Simulation summary

DFT (r2SCAN) predicts that Ca2Cu12Zn5 in R-3m has an elastic shear modulus of 41 GPa and an E-modulus of 109 GPa.
a hydrogen-like model (on r2SCAN+rVV10's band mass) predicts that Zn on In's site in zinc-blende InP in F-43m (remark: a hydrogen-like estimate) has a deepest defect level measured from the nearest band edge of 0.05 eV and a zinc acceptor depth relative to the valence band edge of 0.05 eV.
DFT (r2SCAN) gives BeGa2S4 in I-42m a total magnetic moment per atom of 0.00 μB per atom.
DFT (r2SCAN) predicts that the (112) surface of NbPtSi (niobium platinum silicide) in No. 62 (remark: on (112), with the saddle 0.52 eV below the gas) has a r2SCAN E_act for surface dissociation of H2O (gas-phase initial state) of 0.00 eV.
DFT (r2SCAN) predicts that MoB (molybdenum boride) in No. 141 has an elastic shear modulus of 218 GPa and an E-modulus of 534 GPa. Experimentally, MoB (I41/amd) has a Young's modulus of 345 GPa (α, 298 K).
r2SCAN, against HSE06's band edges gives K replacing Ba in BaBi2O6 (barium bismuth oxide) in No. 162 a donor level below the CBM of 1.99 eV, an acceptor transition level relative to the valence band maximum of 0.96 eV and a deepest defect level measured from the nearest band edge of 0.96 eV.
r2SCAN, over all directions gives TiS3 in P21/m a conduction-band effective mass of 0.89 m_e.
r2SCAN+rVV10 predicts that the (41-50) surface of Lu3Pt4 intermetallic in No. 148 has a work function of 3.79 eV.
hybrid DFT (HSE06) predicts that beta-Zn2P2O7 in C2/m has a theoretical bandgap of 5.89 eV.
r2SCAN+U gives AlPO4 in No. 62 a volumetric mass density of 3.33 g/cm³ and an E_compound − E_competing phases of 66 meV per atom. As measured, AlPO4 (berlinite, P3121) has a density of 2.57 g/cm³.
DFT (LDA) predicts that Mn3Ir intermetallic in No. 194 (compare: elements) has a theoretical LDA band gap of 0.00 eV. Measurements on Mn3Ir (L12 (AuCu3 type), Pm-3m) find a band gap of 0 eV (metallic, no gap).
DFT (r2SCAN) predicts that Nb4W5 in I4/mmm has an average volume per atom of 16.7 Å^3/atom.
DFT (r2SCAN) gives the (0001) surface of Sr7Nb6O21 (strontium niobium oxide) in No. 148 a work function of 2.32 eV.
DFT (r2SCAN) predicts that Ba2Mg3Si4 (barium magnesium silicide) in No. 12 (remark: the magnetic order is undecided) has a total magnetic moment per atom of 0.06 μB per atom.
DFT (r2SCAN) predicts that MgAuSb in F-43m has an elastic shear modulus of 28 GPa and an E-modulus of 76 GPa.
DD-r2SCANH with spin-orbit coupling predicts that CuBS2 in I-42d has a theoretical bandgap of 2.79 eV. In experiments on it, the band gap is 3.61 eV (powder, UV-Vis diffuse reflectance).